First-principles data

With LDA, we obtain for CoPt2NiV4 (Pm) a net moment of 0.00 μB/atom.

Calculations on La$_{3}$GdO$_{4}$Cl$_{4}$ (Pmm2, no. 25) with PBE+U yield a net moment of 0.58 μB/atom.

With r2SCAN, we obtain for Sr$_{3}$PdCrO$_{6}$ (C2/c, no. 15) a net moment of 0.00 μB/atom.

With PBEsol, we obtain for TiCrN$_{2}$ (P4/mmm, no. 123) (+2.4% biaxial strain in the (110) plane) a net moment of 0.63 μB/atom.

With WC, we obtain for CoCu2 (I4/mmm) a net moment of 0.52 μB/atom.

With LDA, we obtain for LiMn$_{2}$Se$_{4}$ (Fd$\bar{3}$m, no. 227) a net moment of 0.89 μB/atom.

Calculations on a sheet of NiO (-1% biaxial strain in its plane) with PBE yield a net moment of 0.53 μB/atom.

Calculations on WMoMnB2 (Cmmm) (-1.5% biaxial strain in the (001) plane) with PBEsol yield a net moment of 0.39 μB/atom.

Calculations on FePtPdNi (Pmmm, no. 47) with rSCAN yield a net moment of 1.27 μB/atom.

Calculations on CoNi$_{2}$ (P$\bar{3}$m1, no. 164) with r2SCAN yield a net moment of 1.07 μB/atom.

Calculations on CoMo (R$\bar{3}$m, no. 166) with WC (remark: not the ground state) yield a net moment of 0.17 μB/atom.

Calculations on Fe$_{2}$Co$_{3}$Ni$_{3}$ (P4mm, no. 99) with MS2 yield a net moment of 1.59 μB/atom.

Calculations on Mn$_{2}$Fe$_{2}$PdNi$_{11}$ (Amm2, no. 38) (+2% biaxial strain in the (100) plane, other dimensions held) with PBEsol yield a net moment of 1.23 μB/atom.

With vdW-DF-cx, we obtain for Mn$_{2}$FeNi$_{3}$ (Pmmm, no. 47) (-2% uniaxial strain along [100]) a net moment of 0.97 μB/atom.

When Co2FeSi (Fm-3m) is measured, the saturation moment per atom is 1.477 μB (L2_1, 10.2 K). With WC, we obtain for Heusler Co$_{2}$FeSi a net moment of 1.30 μB/atom.

With PBE, we obtain for TiCrCo$_{4}$ (F$\bar{4}$3m, no. 216) (-2.25% biaxial strain in the (001) plane, other dimensions held) a net moment of 1.00 μB/atom.

With PBE, we obtain for Mn$_{6}$ZnGaC$_{2}$ (P4/mmm, no. 123) a net moment of 0.94 μB/atom.

As measured, Ni3Fe (Pm-3m) has a saturation moment per atom of 1.183 μB (magnetic induction). With r2SCAN, we obtain for Ni$_{3}$Fe (R$\bar{3}$m, no. 166) a net moment of 1.21 μB/atom.

With r2SCAN, we obtain for Sr$_{2}$ZrRuO$_{6}$ (I4/m, no. 87) (-3% biaxial strain in the (001) plane) a net moment of 0.20 μB/atom.

Calculations on MnAl (Pm$\bar{3}$m, no. 221) with PBE yield a net moment of 0.94 μB/atom.

With PBE, we obtain for HfCo$_{3}$C$_{4}$ (P6$_{3}$/m, no. 176) a net moment of 0.00 μB/atom.

Calculations on CoAu$_{2}$Cu (C2/m, no. 12) with PBE yield a net moment of 0.43 μB/atom.

Calculations on CoNiB (Ima2, no. 46) with AM05 yield a net moment of 0.11 μB/atom.

With PBEsol, we obtain for Cr$_{3}$GeP (P$\bar{4}$2$_{1}$m, no. 113) a net moment of 0.18 μB/atom.